Formula	Symmetry	System	Method	Remark	Mean atomic volume [Å³/atom]	measured
MgGeN2	R-3m, rhombohedral	+1% uniaxial strain parallel to [11-20]	PET-OMAD-S (machine-learned potential)	-	9.5	-
Ga3ZrHf5O3	Cm, monoclinic	-	DFT-r2SCAN	-	15.4	-
YRu2GeSi	I4mm	+3% biaxial strain in the (001) plane	optB86b-vdW	-	17.7	-
SrO2	Immm, orthorhombic	-	DFT-r2SCAN	-	15.2	SrO2 (I4/mmm): volume 13.76 Å³/atom (diffraction)
CsRb3K2As2	P3m1	-	DFT-HSE06	-	42.2	-
Rb2AuCl	R-3m	-	DFT-PBEsol	-	37.6	-
SrBaAsI	R3m, rhombohedral	(11-20) in-plane biaxial strain of +1.6%	DFT (LDA)	-	36.7	-
SrSiSO6	P312, trigonal	-	r²SCAN+rVV10	-	11.0	-
Al2GaP2As	I-4m2, tetragonal	+3% uniaxial strain parallel to [110]	GFN1-xTB (tight binding)	-	22.0	-
InZnScO4	Imma, orthorhombic	-	PET-OMat-S (machine-learned potential)	-	12.7	-
W2TaS2Se4	P3m1, trigonal	-	r²SCAN+rVV10	-	20.3	-
CuAg2GeS4	I-4, tetragonal	-	DFT-HSE06	-	21.0	-
Ru2MoNb3	Cmmm, orthorhombic	(001) in-plane biaxial strain of +0.75%	SOGGA	-	15.7	-
AlCuZr	P63/mmc, hexagonal	-	DFT-PBEsol	-	16.5	-
AlInO3	R3m, rhombohedral	-	DFT-r2SCAN	-	10.9	-
TaNi6In	P4/mmm	-	r²SCAN+rVV10	-	12.1	-
SiTe	Cmc21, orthorhombic	(010) in-plane biaxial strain of -3%	rVV10	-	28.5	-
Ag2PbI4	C2/m	-	GFN1-xTB (tight binding)	doubtful: it relaxed to a cell whose proportions differ from the given one's by over 8%	36.6	-
Y2Te3	R-3c, rhombohedral	-	DFT-PBEsol	-	34.4	-
c-Zr3N4	-	(001) in-plane biaxial strain of -2%	DFT-r2SCAN	-	10.8	unstrained Zr3N4 (I-43d): volume 10.94 Å³/atom (diffraction)
Sn6S3Te2Se	Cm	-	BLYP	doubtful: it relaxed to a cell whose proportions differ from the given one's by over 8%	33.2	-
Sn2PbSe3	P-3m1, trigonal	-	DFT-r2SCAN	-	28.0	-
Ir3Mg	Imm2, orthorhombic	(001) in-plane biaxial strain of -2.25%	DFT-PBEsol	-	13.9	-
Ga5P4Sb	R3m	at 6 GPa	DFT-r2SCAN	-	20.4	-
CdBa2O3	Immm, orthorhombic	-	DFT-r2SCAN	-	18.3	-
SnCd4Te5	R3m, rhombohedral	-	DFT-r2SCAN	-	37.2	-
NiPdGe2Si2	R-3m, rhombohedral	-	SevenNet-0 (machine-learned potential)	doubtful: it relaxed to a cell whose proportions differ from the given one's by over 8%	15.7	-
ordered Hg0.25Zn0.75Se0.5Te0.5	Pm, monoclinic	-	DFT-HSE06	-	27.6	-
ScCaLiF6	P3, trigonal	-	DFT-HSE06	-	10.7	-
rutile-type TaO2	-	-	DFT-PBEsol	-	11.6	TaO2 (I41/a): volume 11.31 Å³/atom (diffraction)
CaKSb	P63/mmc, hexagonal	-	DFT-PBEsol	-	31.1	-
Al5GaPAs5	P3m1, trigonal	(0001) in-plane biaxial strain of -1.2%	PET-OMAD-S (machine-learned potential)	-	22.0	-